Simulation summary

| formula | space group | system | experiment | method | remark | result |
|---|---|---|---|---|---|---|
| In3Ga2 | I4/mmm | (100) surface, 5.1 Å film | - | DFT-PBE | - | work function 4.12 eV |
| In2GaAlAs4 | Cm | (010) surface, 8.4 Å film | - | DFT-PBE | - | ionization energy 5.04 eV |
| trigonal ordered Cs0.5K0.5Br | P-3m1, #164 | (11-20) slab, 9.4 Å slab | - | vdW-DF2 | - | calculated smallest direct gap 3.995 eV |
| In3NPAs | P3m1 | S substituting for N, 1 in 4 | - | DFT-PBE | - | density of states within about 0.4 eV of the Fermi level 0.102 states/eV per atom |
| CrB-type nickel monoboride | - | (001) slab, 5.9 Å slab | - | DFT-PBEsol | - | surface energy 2.83 J/m2 |
| Ga2AlAs3 | Imm2 | (010) surface, 12.2 Å film | - | DFT-PBE | - | ionization energy 5.10 eV |
| zinc-blende GaP | F-43m | (110) surface, 7.7 Å film | ionisation energy 5.98 eV (single crystal, (110) face, 1x1 surface) | PBE0@PBE | - | ionization energy 6.15 eV |
| cubic La2Sn2O7 (lanthanum stannate) | Fd-3m, #227 | neutral O vacancy (V_O) (next to 4 La), 44-atom supercell, referenced to the pure elements | - | MACE-MPA-0 (machine-learned potential) | - | formation energy 6.62 eV |
| MnP-type nickel monogermanide | - | (010) slab, 3.5 Å slab | - | DFT-PBE | - | work function 4.74 eV |
| tetragonal ordered CdSe0.5S0.5 | P-4m2, #115 | - | - | PET-MAD-S 1.6 (machine-learned potential) | - | volume 27.0 Å³/atom |
| cubic TiSiO4 (titanium orthosilicate) | F-43m, #216 | - | - | r²SCAN+D3(BJ)-ATM | doubtful | mean electron effective mass 3.82 m_e |
| half-Heusler NiTiSi | - | - | - | DFT-PBEsol | - | formation energy -0.81 eV/atom |
| orthorhombic distrontium silicide | Pnma, #62 | - | volume 33.35 Å³/atom (diffraction) | DFT-PBE | - | volume 33.5 Å³/atom |
| monoclinic Si5C3Ge2 | C2, #5 | (100) slab, 15.3 Å slab | - | DFT-PBEsol | doubtful: the cells may differ in a second way, such as a distortion that only some of them made, so their differences needn't come from the stated change | surface energy 1.77 J/m2 |
| 2H-MoS2 | P63/mmc | Bi substituting for Mo, under +1% of biaxial strain in the (0001) plane, 1 in 8 | - | PBE+D3(BJ) | - | largest spin moment on one atom 0.197 μB |
| C16 Zr2Ni | I4/mcm | (101) surface, 6.0 Å film | - | DFT-r2SCAN | - | mean distance to the nearest neighbour 2.595 Å; distance between the film's outermost nuclei 4.563 Å; shortest distance between two atoms 2.552 Å |
| trigonal NbSiC2 | P3m1, #156 | substitutional Sc on the Nb site (Sc_Nb) (site 2 of 2), on 1 of 8 sublattice sites | - | DFT-PBE | - | density of states within about 0.4 eV of the Fermi level 0.327 states/eV per atom |
| InBNSb | R3m | S substituting for N, 1 in 7 | - | DFT-r2SCAN | - | density of states within about 0.4 eV of the Fermi level 0.113 states/eV per atom |
| tetragonal Pb2ZrTiO6 (lead zirconate titanate 50/50) | I4mm, #107 | - | - | WC | doubtful: it includes the strain energy of another functional's geometry | energy of mixing from PbTiO3 and PbZrO3 in the P4mm structure 2.881 meV/atom |
| CoSbS | P213 | neutral Sb-on-Co antisite, 24-atom cell, from the pure elements | - | DFT-PBEsol | - | formation energy 3.42 eV |
| Sr2SnS4 | Ama2 | neutral S vacancy (3-fold site), 28-atom cell, from the pure elements | - | SevenNet-l3i5+D3(BJ) (machine-learned potential) | - | formation energy 1.73 eV |
| MoSi3C4 | P3m1 | neutral C interstitial, 32-atom cell | - | DFT-PBE | - | density of states within about 0.4 eV of the Fermi level 0.244 states/eV per atom |
| monoclinic As2PN5 | Cm, #8 | - | - | optB88-vdW | - | mean electron effective mass 0.33 m_e |
| α-potassium acid fluoride | - | - | - | HSE03 | - | calculated widest gap near the Fermi level 9.125 eV; calculated gap between filled and empty levels 9.125 eV |
| Cd4Mg2S3Se3 | P-3m1 | As substituting for S (next to 6 Mg), 1 in 9 | - | revTPSS | doubtful: it includes the strain energy of another functional's geometry | substitution energy 2.93 eV |
| CoRu7Ge4Si4 | P1 | close pair | - | DFT-r2SCAN | doubtful: the moment doesn't fit the electron count, so bands are partly filled on this k-mesh | net spin moment of the cell 2.226 μB; largest spin moment on one atom 1.221 μB |
| monoclinic Ti5Te2Se2 | C2/m, #12 | - | - | DFT-PBEsol | - | formation energy -0.95 eV/atom |
| orthorhombic vanadium cobalt silicide VCoSi | Pnma, #62 | (010) slab, 3.6 Å slab | - | DFT-r2SCAN | doubtful: it includes the strain energy of another functional's geometry | surface energy 2.73 J/m2 |
| trigonal GaInNAs | P3m1, #156 | (11-20) slab, 7.1 Å slab | - | DFT (LDA) | - | ionization energy 4.77 eV |
| monoclinic ordered Sn0.2Ge0.4Si0.4 | Cm, #8 | - | - | DFT-r2SCAN | - | mean distance from Ge to its 4 nearest neighbours 2.478 Å |
| monoclinic ordered In0.25Al0.75N | Cm, #8 | - | - | DFT-PBEsol | - | lattice constant a 11.78 Å; lattice constant b 3.206 Å; lattice constant c 5.575 Å; density 4.491 g/cm³; mean distance to the nearest neighbour 1.921 Å; β of the conventional cell 117.8 ° |
| TaAl5 | P6322 | Hg substituting for Al (site 2 of 3), 10% Hg | - | DFT (LDA) | - | density of states within about 0.4 eV of the Fermi level 0.511 states/eV per atom |